| crystal | symmetry | case | functional | remark | result | experiment |
|---|---|---|---|---|---|---|
| Li4Co3OF8 | Cm | - | r²SCAN | - | lattice parameter along the a axis 9.600 Å; cell length b 2.821 Å; unit-cell edge length c 11.29 Å | - |
| Al | - | (111) film, about 9 Å thick | r²SCAN | - | lattice parameter along the a axis 2.825 Å; ⟨dNN⟩ 2.825 Å; thickness between the outermost atoms 6.979 Å | - |
| rock-salt SnTe | Fm-3m | Ge substituting for Sn, 1 in 16 | GGA-PBEsol | doubtful: the cells may differ in a second way, such as a distortion that only some of them made, so their differences needn't come from the stated change | lattice parameter along the a axis 6.275 Å; mean distance between the dopant and its 6 nearest neighbours 3.064 Å; per-atom volume change ΔV/V0 -0.158 % | - |
| In3Ga2AlP6 | P3m1 | - | GGA-PBE | - | lattice parameter along the a axis 4.052 Å; unit-cell edge length c 19.91 Å | - |
| GaBAs2 | R3m | Al replacing Ga (AlGa), 1 out of 7 | GGA-PBEsol | - | lattice parameter along the a axis 3.681 Å; unit-cell edge length c 18.43 Å; per-atom volume change ΔV/V0 0.220 % | - |
| GaP | R-3m | - | GGA-PBE | - | lattice parameter along the a axis 3.882 Å; unit-cell edge length c 19.30 Å; volumetric mass density 3.983 g/cm3; ⟨dNN⟩ 2.310 Å; smallest interatomic separation 2.219 Å | GaP (cubic -43m, F-43m): density = 4130 kg/m³ |
| Nb | - | slab cut parallel to the (111) plane, approximately 8 Å thick | GGA-PBEsol | - | lattice parameter along the a axis 4.620 Å; ⟨dNN⟩ 2.673 Å; thickness between the outermost atoms 6.909 Å | - |
| Mg4Cd8Zn8TeS19 | R3m | - | r²SCAN | - | lattice parameter along the a axis 8.003 Å; unit-cell edge length c 49.54 Å | - |
| InAlPBi | R3m | - | GGA-PBEsol | - | lattice parameter along the a axis 4.318 Å; unit-cell edge length c 21.06 Å; volumetric mass density 5.592 g/cm3; ⟨dNN⟩ 2.505 Å; smallest interatomic separation 2.362 Å | - |
| ScHF2 | P4/mmm | O replacing F (OF), 25% O doping | GGA-PBEsol | - | lattice parameter along the a axis 3.965 Å; mean distance between the dopant and its 2 nearest neighbours 1.505 Å; per-atom volume change ΔV/V0 -4.563 % | - |
| MgZn2O3 | Cm | Ga replacing Zn (GaZn) (site 3 of 4), 8.33% Ga doping | GGA-PBEsol | - | lattice parameter along the a axis 11.81 Å; cell length b 3.263 Å; unit-cell edge length c 7.668 Å; mean distance between the dopant and its 4 nearest neighbours 1.886 Å; per-atom volume change ΔV/V0 0.718 % | - |
| GeSi4 | R-3m | Ga substituting for Si (site 1 of 4), 4.17% Ga | GGA-PBEsol | - | lattice parameter along the a axis 3.885 Å; unit-cell edge length c 47.62 Å; mean distance between the dopant and its 4 nearest neighbours 2.416 Å; per-atom volume change ΔV/V0 0.529 % | - |
| theta-Al2O3 | - | Ge replacing Al (GeAl) (4-fold site), 8.33% Ge doping | GGA-PBE | - | lattice parameter along the a axis 12.00 Å; cell length b 2.947 Å; unit-cell edge length c 5.786 Å; mean distance between the dopant and its 4 nearest neighbours 1.913 Å; per-atom volume change ΔV/V0 2.392 % | - |
| In2BrI | Amm2 | Cl replacing Br (ClBr), 1 out of 6 | GGA-PBE | - | lattice parameter along the a axis 4.824 Å; cell length b 4.783 Å; unit-cell edge length c 12.75 Å; mean shortest interatomic distance from the doping site 2.827 Å; per-atom volume change ΔV/V0 -0.422 % | - |
| Sn4S5Se3 | P3m1 | Bi replacing Sn (BiSn) (site 4 of 4), 8.33% Bi doping | PBE+D3(BJ) | - | lattice parameter along the a axis 3.738 Å; unit-cell edge length c 23.57 Å; mean distance between the dopant and its 6 nearest neighbours 2.829 Å; per-atom volume change ΔV/V0 0.588 % | - |
| TiSnSSe3 | - | As replacing S (AsS) in a sheet, 1 out of 6 | GGA-PBE | - | lattice parameter along the a axis 3.668 Å; cell length b 6.649 Å; thickness between the outermost atoms 3.714 Å; mean distance between the dopant and its 2 nearest neighbours 2.446 Å; per-atom area change ΔA/A0 2.044 % | - |
| AlB2-type ZrB2 | - | - | r²SCAN | - | lattice parameter along the a axis 3.168 Å; unit-cell edge length c 3.551 Å; volumetric mass density 6.071 g/cm3; ⟨dNN⟩ 2.069 Å; smallest interatomic separation 1.829 Å | a = 3.17, c = 3.53 Å, density = 6.08 g/cm³ |
| Se | Pm-3m | S at a substitutional site (SSe), 1 out of 64 | r²SCAN | - | lattice parameter along the a axis 2.811 Å; mean distance between the dopant and its 6 nearest neighbours 2.773 Å; per-atom volume change ΔV/V0 -0.346 % | - |
| FePtNi | Cm | - | GGA-PBE | - | lattice parameter along the a axis 13.49 Å; cell length b 2.687 Å; unit-cell edge length c 4.534 Å | - |
| GaAl2P3 | P3m1 | - | GGA-PBEsol | - | lattice parameter along the a axis 3.861 Å; unit-cell edge length c 9.455 Å; volumetric mass density 2.946 g/cm3; ⟨dNN⟩ 2.363 Å; smallest interatomic separation 2.359 Å | - |
| rocksalt GeC | - | B replacing C (BC), 1 out of 16 | r²SCAN | - | lattice parameter along the a axis 4.363 Å; mean distance between the dopant and its 6 nearest neighbours 2.229 Å; per-atom volume change ΔV/V0 1.307 % | - |
| orthorhombic Ba2SiO4 | Pnma | - | GGA-PBEsol | - | lattice parameter along the a axis 7.488 Å; cell length b 5.768 Å; unit-cell edge length c 10.22 Å | a = 7.507, b = 5.811, c = 10.22 Å (powder XRD, on the paper's own axes) |
| HfSiC2 | P3m1 | P replacing C (PC) (site 6 of 6), 16.7% P doping | GGA-PBE | - | lattice parameter along the a axis 3.388 Å; unit-cell edge length c 17.56 Å; mean distance between the dopant and its 4 nearest neighbours 2.357 Å; per-atom volume change ΔV/V0 9.184 % | - |
| Cd3SeTe2 | Pm | - | GGA-PBEsol | - | lattice parameter along the a axis 7.748 Å; cell length b 4.492 Å; unit-cell edge length c 10.96 Å | - |
| BaSb2O6 | P-31m | Ca substituting for Ba, 1 in 6 | GGA-PBE | - | lattice parameter along the a axis 5.383 Å; unit-cell edge length c 5.732 Å; mean distance between the dopant and its 6 nearest neighbours 2.603 Å; per-atom volume change ΔV/V0 -2.146 % | - |
| GaAl3N4 | Cm | - | GGA-PBE | - | lattice parameter along the a axis 11.53 Å; cell length b 3.150 Å; unit-cell edge length c 5.453 Å; volumetric mass density 3.931 g/cm3; ⟨dNN⟩ 1.909 Å; conventional unit cell angle β 118.2 deg | - |
| Sr3Ca2O5 | C2/m | Ba substituting for Sr (site 2 of 2), 1 in 9 | DFT-LDA | - | lattice parameter along the a axis 11.60 Å; cell length b 3.508 Å; unit-cell edge length c 8.637 Å; mean distance between the dopant and its 6 nearest neighbours 2.606 Å; per-atom volume change ΔV/V0 1.881 % | - |
| Hg2STe | P-4m2 | As replacing S (AsS), 1-in-8 doping, with -0.5% equibiaxial strain parallel to (001) | GGA-PBE | - | lattice parameter along the a axis 4.461 Å; unit-cell edge length c 6.370 Å; mean distance between the dopant and its 4 nearest neighbours 2.611 Å; per-atom volume change ΔV/V0 0.327 % | - |
| CoPtSi2 | Pmn21 | Ga substituting for Pt, 1 in 8 | GGA-PBEsol | - | lattice parameter along the a axis 3.424 Å; cell length b 5.285 Å; unit-cell edge length c 5.828 Å; mean distance between the dopant and its 10 nearest neighbours 2.571 Å; per-atom volume change ΔV/V0 0.055 % | - |
| low quartz (SiO2) | - | N replacing O (NO), 5.56% N doping | GGA-PBEsol | - | lattice parameter along the a axis 4.965 Å; unit-cell edge length c 5.443 Å; mean distance between the dopant and its 2 nearest neighbours 1.704 Å; per-atom volume change ΔV/V0 0.864 % | - |
| C54 TiSi2 | Fddd | - | DFT-LDA | - | lattice parameter along the a axis 4.726 Å; cell length b 8.116 Å; unit-cell edge length c 8.447 Å; volumetric mass density 4.266 g/cm3; ⟨dNN⟩ 2.507 Å; smallest interatomic separation 2.501 Å | a = 4.8, b = 8.268, c = 8.552 Å (diffraction, on the paper's own axes), density = 3.9 g/cm³ (orthorhombic) |
| NaLuS2 | R-3m | - | GGA-PBEsol | - | lattice parameter along the a axis 3.852 Å; unit-cell edge length c 19.76 Å | a = 3.891 Å (X-ray diffraction) |